DFT results

At the r2SCAN level, AlB2-type NbB2 in P6/mmm shows a basal-plane resistivity due to electron-phonon scattering at 300 K of 9.837 uOhm cm, a c-axis ρ_e-ph at 300 K of 9.787 uOhm cm, a λ_ep of 0.802 and an electron mean free path λ (300 K) of 6.699 nm. In the lab, it shows a resistivity of 32 μΩ cm (AlB2 type, 298 K) and an electron–phonon coupling constant of 0.36 (polycrystal, by McMillan's formula, McMillan formula from calorimetric Tc and Debye temperature). At the PBEsol level, tetragonal Ti2CN in P4/nmm, tetragonal (2:2 superlattice) shows a basal-plane resistivity due to electron-phonon scattering at 300 K of 12.73 uOhm cm, a c-axis ρ_e-ph at 300 K of 25.40 uOhm cm, a λ_ep of 0.389 and an electron mean free path λ (300 K) of 8.415 nm. According to PBEsol, hexagonal LaCu2 in P6/mmm, hexagonal has a basal-plane resistivity due to electron-phonon scattering at 300 K of 15.56 uOhm cm, a c-axis ρ_e-ph at 300 K of 26.67 uOhm cm, a λ_ep of 0.419 and an electron mean free path λ (300 K) of 6.468 nm. According to PBEsol, hR3-calcium disilicide (at 2 GPa) has a basal-plane resistivity due to electron-phonon scattering at 300 K of 38.19 uOhm cm, a c-axis ρ_e-ph at 300 K of 26.30 uOhm cm, a λ_ep of 0.166 and an electron mean free path λ (300 K) of 13.51 nm. Measurements on CaSi2 (3-layer polytype, R-3m) at ambient pressure find a resistivity of 33.2 μΩ cm (polycrystal, 273 K). According to PBEsol, delta′-niobium(III) nitride in P6_3/mmc, hexagonal has a basal-plane resistivity due to electron-phonon scattering at 300 K of 15.86 uOhm cm, a c-axis ρ_e-ph at 300 K of 12.97 uOhm cm, a λ_ep of 0.187 and an electron mean free path λ (300 K) of 15.46 nm. In experiments on NbN (cubic, Fm-3m), the resistivity is 58 μΩ cm. In experiments on NbN (fcc, Fm-3m), the resistivity is 78 μΩ cm. In experiments on NbN (phase not stated), the electron–phonon coupling constant is 0.95 (femtosecond pump-probe reflectivity). At the r2SCAN level, AlB2-type hafnium diboride in P6/mmm, hexagonal (uniaxial [0001] strain of -1.6%) shows a basal-plane resistivity due to electron-phonon scattering at 300 K of 4.520 uOhm cm, a c-axis ρ_e-ph at 300 K of 5.631 uOhm cm, a λ_ep of 0.132 and an electron mean free path λ (300 K) of 48.00 nm. When unstrained HfB2 (hexagonal, P6/mmm) is measured, the resistivity is 9 μΩ cm and the resistivity is 8.8 μΩ cm (298 K). According to PBEsol, β-LiAl in Fd-3m (+1% biaxial strain in the (001) plane) (remark: doubtful) has a basal-plane resistivity due to electron-phonon scattering at 300 K of 30.59 uOhm cm and a c-axis ρ_e-ph at 300 K of 37.96 uOhm cm. Measurements on unstrained LiAl (Fd-3m) find a resistivity of 21 μΩ cm (295 K) and a resistivity of 27 μΩ cm (295 K). According to PBEsol, C15 HfW2 in Fd-3m (-0.5% uniaxial strain along [111]) has a basal-plane resistivity due to electron-phonon scattering at 300 K of 10.97 uOhm cm, a c-axis ρ_e-ph at 300 K of 10.93 uOhm cm, a λ_ep of 0.212 and an electron mean free path λ (300 K) of 15.19 nm. At the PBEsol level, tetragonal Zr2Ag in I4/mmm, tetragonal shows a basal-plane resistivity due to electron-phonon scattering at 300 K of 30.32 uOhm cm, a c-axis ρ_e-ph at 300 K of 22.16 uOhm cm, a λ_ep of 0.423 and an electron mean free path λ (300 K) of 6.026 nm. At the PBEsol level, trigonal SrAl2Ge2 in P-3m1, trigonal (using the SrAl2Si2 cell parameters) (remark: doubtful) shows a basal-plane resistivity due to electron-phonon scattering at 300 K of 51.28 uOhm cm, a c-axis ρ_e-ph at 300 K of 151.4 uOhm cm, a λ_ep of 0.193 and an electron mean free path λ (300 K) of 14.45 nm. At the PBEsol level, gamma-molybdenum monocarbide shows a basal-plane resistivity due to electron-phonon scattering at 300 K of 7.248 uOhm cm, a c-axis ρ_e-ph at 300 K of 8.655 uOhm cm, a λ_ep of 0.174 and an electron mean free path λ (300 K) of 23.26 nm. When MoC (hexagonal) is measured, the resistivity is 50 μΩ cm. When MoC (phase not stated) is measured, the electron–phonon coupling constant is 0.67. According to r2SCAN, hexagonal rhenium diboride (uniaxial [0001] strain of -1%) has a basal-plane resistivity due to electron-phonon scattering at 300 K of 12.23 uOhm cm, a c-axis ρ_e-ph at 300 K of 2.857 uOhm cm, a λ_ep of 0.223 and an electron mean free path λ (300 K) of 18.52 nm.